1. Ca2NbBiO6 (space group R3): r²SCAN calculated minimum direct band gap 3.277 eV
2. BaPd3Ge (space group #74): PET-OMat-S (machine-learned potential) lowest Γ-point phonon frequency excluding acoustic modes (imaginary reported as negative) 54.67 cm-1
3. Mg3Ni3P4 (space group P-43m): MACE-MPA-0 (machine-learned potential) average volume per atom 16.6 A^3/atom
4. C40 TaSi2 (space group P6422), -1% uniaxial strain along [11-20]: HSE calculated band gap 0.00 eV [expt.: unstrained TaSi2 (P6422): band gap 0 eV (a metal, no gap)]
5. KAlSiO4 (space group #82): DFT-LDA CBM effective mass 0.50 m0
6. Mo15Sn2Se19 (space group #167), -2% biaxial strain in the (0001) plane: r²SCAN strain energy 3.477 meV per atom, average in-plane stress (tensile positive) -1.256 GPa
7. Pb3Nb2ZrO9 (space group P-3m1): HSE average volume per atom 13.6 A^3/atom
8. Nd2AlNO3 (space group #107): MACE-MPA-0 (machine-learned potential) average volume per atom 12.4 A^3/atom [expt.: volume 12.28 Å³/atom (diffraction)]
9. wolframite-type InTaO4, -3% uniaxial strain along [100], other dimensions held: GGA-PBEsol CBM effective mass 1.06 m0
10. Cd3STe2 (space group #156): GAM average volume per atom 34.5 A^3/atom
11. B2 TiRu (space group Pm-3m), -0.5% uniaxial strain along [111]: SevenNet-l3i5 (machine-learned potential) average volume per atom 14.7 A^3/atom [expt.: unstrained TiRu (Pm-3m): volume 14.42 Å³/atom (diffraction)]
12. CsBr3 (space group #166): TM average volume per atom 57.3 A^3/atom
13. K3AlF6 (space group #139): DFT-LDA (remark: doubtful) hole eff. mass (directional harmonic avg.) 6.320 m0
14. rhombohedral KNbO3, -3% biaxial strain in the (11-20) plane: HSE calculated minimum direct band gap 4.441 eV, hole eff. mass (directional harmonic avg.) 1.417 m0, strain energy 19.43 meV per atom, average in-plane stress (tensile positive) -8.971 GPa
15. Zr6IrSb2 (space group #189), -1.2% biaxial strain in the (0001) plane: GGA-PBEsol average volume per atom 21.0 A^3/atom
16. Pd3TeSSe4 (space group #156): r2SCAN+rVV10 average volume per atom 20.2 A^3/atom
17. NaFeO6I (space group #149), at 5 GPa: LDA+U (remark: doubtful) average volume per atom 11.4 A^3/atom
18. Rb2LiAsF6 (space group Fm-3m), -3.6% uniaxial strain along [001], other dimensions held: r²SCAN CBM effective mass 1.36 m0
19. Nb2O5 (space group #62): MGGAC calculated minimum direct band gap 3.651 eV [expt.: Nb2O5 (orthorhombic, Pbam): band gap 3.5 eV]
20. V6MnCo (space group #65), +1.5% biaxial strain in the (010) plane, other dimensions held: r²SCAN electronic DOS in a window of about ±0.4 eV centered on the Fermi energy 0.903 states/eV per atom, strain energy 9.002 meV per atom, average in-plane stress (tensile positive) 7.430 GPa
21. Co3Ni4 (space group #146), +4.5% shear strain between [1-100] and [0001]: MEAM (force field) strain energy 5.658 meV per atom, shear stress τ 3.694 GPa
22. SnTaVS6 (space group #149): rev-vdW-DF2 net spin moment 0.11 Bohr magnetons per atom
23. fcc Ar (space group #225), at 2 GPa: MS1 (remark: doubtful) hole eff. mass (directional harmonic avg.) 1.916 m0
24. LaPdCuLi (space group #160), +3.6% shear strain between [11-20] and [1-100]: GGA-PBEsol electronic DOS in a window of about ±0.2 eV centered on the Fermi energy 0.498 states/eV per atom, average vF 4.307 10⁵ m/s, strain energy 2.164 meV per atom, shear stress τ 0.975 GPa
25. TaVIr2 (space group #107): SevenNet-l3i5 (machine-learned potential) Voigt–Reuss–Hill shear modulus 68.85 GPa, VRH-averaged elastic modulus E 190.3 GPa, highest phonon frequency at q = 0 for the cell used in the calculation 215.1 cm-1, energy difference ΔE with respect to the P4/mmm arrangement having 0% dissimilar-atom pairs -25.66 meV per atom, Poisson's ratio (Voigt–Reuss–Hill average) 0.382, longitudinal sound speed in the polycrystalline material 4.607 km s⁻¹
26. LaMn2Si2N (space group #65), +0.5% uniaxial strain along [100]: r²SCAN electronic DOS in a window of about ±0.4 eV centered on the Fermi energy 0.449 states/eV per atom, largest atomic spin magnetic moment 2.677 Bohr magnetons
27. TaCo (space group P4/nmm), on the lattice of TaRh: PBEsol+SOC net spin moment 0.43 Bohr magnetons per atom
28. Te3Bi4 (space group R-3m): rev-vdW-DF2 ΔEf -0.16 eV atom⁻¹
29. Cu4ReTe3Se (space group #8): MACE-MPA-0 (machine-learned potential) Voigt–Reuss–Hill shear modulus 19.88 GPa, VRH-averaged elastic modulus E 52.42 GPa, Poisson's ratio (Voigt–Reuss–Hill average) 0.318, longitudinal sound speed in the polycrystalline material 3.176 km s⁻¹, speed of sound (shear waves, polycrystal) 1.640 km s⁻¹, Debye temperature ΘD from the average sound velocity 193.6 K
30. Ti3Au2In (space group #123): HSE calculated band gap 0.00 eV
31. Ti2Ag (space group I4/mmm), +1.5% uniaxial strain along [100], other dimensions held: DFT-LDA electronic DOS in a window of about ±0.2 eV centered on the Fermi energy 0.734 states/eV per atom, average vF 3.152 10⁵ m/s
32. MgY3Sn2 (space group #123): r²SCAN electronic DOS in a window of about ±0.2 eV centered on the Fermi energy 0.671 states/eV per atom